orthorhombic Ga4GdNi (#63) by r2SCAN -> largest atomic magnetic moment 7.06 μB, volume magnetization μ0M 0.00 T, abs(P(EF)) 0.0 %, energetic preference for ferromagnetism over the lowest-lying alternative ordering -8 meV per magnetic atom
Co2Ni3Al4 (C2/m) by r2SCAN -> largest atomic magnetic moment 2.08 μB, volume magnetization μ0M 0.38 T, abs(P(EF)) 20 %, energetic preference for ferromagnetism over the lowest-lying alternative ordering 5 meV per magnetic atom
hexagonal FeN (#186) by r2SCAN -> largest atomic magnetic moment 3.23 μB, volume magnetization μ0M 0.00 T, energetic preference for ferromagnetism over the lowest-lying alternative ordering -450 meV per magnetic atom
rhombohedral CF4Sm2Yb (#166) by r2SCAN (remark: 4f moments left out; the magnetic order is undecided) -> largest atomic magnetic moment 0.25 μB, volume magnetization μ0M 0.02 T, abs(P(EF)) 80 %, energetic preference for ferromagnetism over the lowest-lying alternative ordering 1 meV per magnetic atom
rhombohedral Cl3Cr (#148) by r2SCAN+rVV10 (remark: the magnetic order is undecided) -> largest atomic magnetic moment 2.70 μB, volume magnetization μ0M 0.40 T, energetic preference for ferromagnetism over the lowest-lying alternative ordering 0.0 meV per magnetic atom [observed: ordered moment = 2.86 μB (single crystal, for Cr, 5.5 K, single-crystal neutron diffraction), saturation magnetisation = 0.39 T (BiI3 type)]
tetragonal IrNi2Pt2 (#107) by r2SCAN -> largest atomic magnetic moment 0.97 μB, volume magnetization μ0M 0.00 T, abs(P(EF)) 0.0 %, energetic preference for ferromagnetism over the lowest-lying alternative ordering -18 meV per magnetic atom
tetragonal O2TeTh2 (#139) by r2SCAN -> largest atomic magnetic moment 0.03 μB, volume magnetization μ0M 0.04 T, abs(P(EF)) 61 %, energetic preference for ferromagnetism over the lowest-lying alternative ordering 7.3 meV per magnetic atom
hexagonal CaNi2 (#194) by r2SCAN -> largest atomic magnetic moment 0.24 μB, volume magnetization μ0M 0.07 T, abs(P(EF)) 27 %, energetic preference for ferromagnetism over the lowest-lying alternative ordering 1 meV per magnetic atom
NaGdS2 (R-3m) by PBEsol -> largest atomic magnetic moment 6.88 μB, volume magnetization μ0M 0.00 T, energetic preference for ferromagnetism over the lowest-lying alternative ordering -6 meV per magnetic atom [observed: saturation moment per atom = 1.8 μB (powder, 0.5 K, SQUID magnetometry)]
trigonal Cs6Gd4O9 (#164) by r2SCAN -> largest atomic magnetic moment 6.87 μB, volume magnetization μ0M 0.00 T, energetic preference for ferromagnetism over the lowest-lying alternative ordering -4 meV per magnetic atom
C15 V2Zr by r2SCAN (remark: the magnetic order is undecided) -> largest atomic magnetic moment 1.18 μB, volume magnetization μ0M 0.00 T, abs(P(EF)) 0.0 %, energetic preference for ferromagnetism over the lowest-lying alternative ordering -35 meV per magnetic atom
hexagonal AlRuU (#189) by r2SCAN -> largest atomic magnetic moment 1.90 μB, volume magnetization μ0M 0.45 T, abs(P(EF)) 16 %, energetic preference for ferromagnetism over the lowest-lying alternative ordering 30 meV per magnetic atom
1T-S2V (#164) by PBE -> largest atomic magnetic moment 0.44 μB, volume magnetization μ0M 0.00 T, abs(P(EF)) 0.0 %, energetic preference for ferromagnetism over the lowest-lying alternative ordering -1 meV per magnetic atom
orthorhombic NiTh (#62) by r2SCAN -> largest atomic magnetic moment 0.05 μB, volume magnetization μ0M 0.03 T, abs(P(EF)) 10 %
orthorhombic Ba3CIr (#63) by r2SCAN+rVV10 -> largest atomic magnetic moment 0.09 μB, volume magnetization μ0M 0.06 T, abs(P(EF)) 2 %, energetic preference for ferromagnetism over the lowest-lying alternative ordering 145 meV per magnetic atom
cubic Co4InY (#216) by PBE -> largest atomic magnetic moment 1.32 μB, volume magnetization μ0M 0.62 T, abs(P(EF)) 68 %, energetic preference for ferromagnetism over the lowest-lying alternative ordering 29 meV per magnetic atom